Computed values

Experiment gives LaCuOS (P4/nmm) a band gap of 3.1 eV (ZrCuSiAs type, direct). Calculations on LaCuOS (P4/nmm) with evGW@r2SCAN yield a calculated Eg of 3.41 eV.
Calculations on ZrCuIn (F-43m) with HSEsol yield a calculated Eg of 0.00 eV.
Calculations on NaBaHgSb (F-43m) with DFT-HSE06 yield a calculated Eg of 1.24 eV.
With M06-SX, we obtain for Ca2In2Se5 (P-3m1) a calculated Eg of 1.30 eV.
With WC, we obtain for Nb4B2SnSb (P-6m2) a calculated Eg of 0.00 eV.
Calculations on BeZn2CdSeTe3 (Pm) with DFT-PBEsol yield a calculated Eg of 0.82 eV.
Calculations on YPbO2Cl (I4mm) with DD-r2SCANH yield a calculated Eg of 5.14 eV.
Calculations on L12 CrPt3 (Pm-3m) with LDA+SOC yield a calculated Eg of 0.00 eV.
Calculations on FrRbAg2Te2 (C2/m) with SCAN+rVV10 yield a calculated Eg of 0.54 eV.
Calculations on CaPtSiGe2 (I4mm) with DFT-HSE06 yield a calculated Eg of 0.00 eV.
When unstrained Li2O (Fm-3m) is measured, the band gap is 8.0 eV (single crystal). Calculations on antifluorite Li2O (under +4.5% shear between [001] and [110]) with DSH yield a calculated Eg of 8.93 eV.
With AM05+SOC, we obtain for K2HgTe (Fm-3m) a calculated Eg of 1.56 eV.
Experimentally, unstrained GaN (wurtzite, P63mc) has a band gap of 3.42 eV. With DFT-PBEsol, we obtain for wurtzite GaN (P63mc) (+2.4% uniaxial strain along [1-100], other dimensions held) a calculated Eg of 1.72 eV.
Calculations on Co2NiIn2 (R3m) (on the lattice of Co2NiAl2) with r2SCAN+rVV10 yield a calculated Eg of 0.00 eV.
Calculations on Hf6PtAl2 (P-62m) (8 GPa) with HSEsol yield a calculated Eg of 0.00 eV.
In experiments on Al0.75Ga0.25N (alloy, wurtzite, P63mc), the band gap is 5.25 eV (film, 300 K, deep-UV photoluminescence). With TASK, we obtain for GaAl3N4 (P3m1) (-0.75% uniaxial strain along [0001]) a calculated Eg of 4.82 eV.
With r2SCAN+D4, we obtain for MgHg4Se3Te2 (R3m) (on the lattice of MgCd4Se3Te2) a calculated Eg of 0.00 eV.
Calculations on PbCdBr2I2 (C2/m) (+2.25% shear strain between [010] and [001]) with evGW0@r2SCAN yield a calculated Eg of 4.17 eV.
Calculations on CdGa4Bi4Te (R3m) (+1.5% biaxial strain in the (11-20) plane) with DFT-PBEsol yield a calculated Eg of 0.00 eV.
With DFT-PBEsol, we obtain for Mg6ZnO7 (R-3m) (2 GPa) a calculated Eg of 3.55 eV.
Calculations on Ga4Te3Se (Pm) with MVS yield a calculated Eg of 1.23 eV.
With DFT-HSE06, we obtain for Fr2KLuI6 (Fm-3m) a calculated Eg of 4.51 eV.
Calculations on Pt7Ni (Fm-3m) (ε_biax = +2% in the (001) plane) with r2SCAN+rVV10 yield a calculated Eg of 0.00 eV.
With DFT (LDA), we obtain for Zr2AgCu (P4mm) a calculated Eg of 0.00 eV.